Simulation summary

Calculations on CrMoP<sub>2</sub> (P-6m2) (P-6m2-ordered, unlike-pair fraction 6%) with HSEsol (remark: doubtful: it includes the strain energy of another functional's geometry) yield a relative energy taking the P-6m2 atomic ordering with 12% unlike-species pairs as zero of 3.338 meV atom⁻¹.

Calculations on LaHI<sub>2</sub> (P6<sub>3</sub>/mmc) with vdW-DF yield a C<sub>13</sub> of 4.84 GPa, a C<sub>33</sub> of 17.40 GPa, a C<sub>44</sub> of 4.01 GPa and a Poisson's ratio (Voigt–Reuss–Hill average) of 0.254.

With DFT-PBEsol, we obtain for NbMoAl<sub>6</sub> (P4/mmm) (uniaxial strain ∥ [001]: -4.5%) a calculated bandgap energy of 0.00 eV.

With DFT-PBEsol, we obtain for Sr<sub>2</sub>ZrBiO<sub>6</sub> (P2<sub>1</sub>/c) a calculated bandgap energy of 0.00 eV.

Calculations on Mo (molybdenum) (Fd-3m) with DFT-HSE06 yield a calculated bandgap energy of 0.00 eV. In experiments on Mo (Im-3m), the band gap is 0 eV (a metal, no gap).

With DFT-HSE06, we obtain for Zn2PN3 (Cmc21) (+1.2% uniaxial strain along [100]) a calculated bandgap energy of 4.14 eV. In the lab, unstrained Zn2PN3 (Cmc21) shows a band gap of 3.7 eV (powder, diffuse reflectance).

Calculations on ordered Nb<sub>3</sub>Mo<sub>0.25</sub>W<sub>0.75</sub> (I4/mmm) (biaxially strained by -1% in the (001) plane) with DFT-r2SCAN yield an atomic volume of 17.1 Å^3/atom.

With DFT-r2SCAN, we obtain for Heusler TiCo<sub>2</sub>Al (uniaxial strain ∥ [001]: +1%) a density of states within about 0.2 eV of the Fermi energy of 0.295 states/eV per atom, a mean magnitude of the group velocity on the Fermi surface of 4.322 10⁵ m/s, a degree of spin polarisation around E<sub>F</sub> of 98.79 %, a maximum spin magnetic moment on a single atom of 0.822 Bohr magnetons, an E<sub>strain</sub> of 0.835 meV atom⁻¹ and a σ<sub>uniaxial</sub> (tensile > 0) of 2.272 GPa. When unstrained TiCo2Al (Fm-3m) is measured, the ordered moment is 0.35 μB (for Co).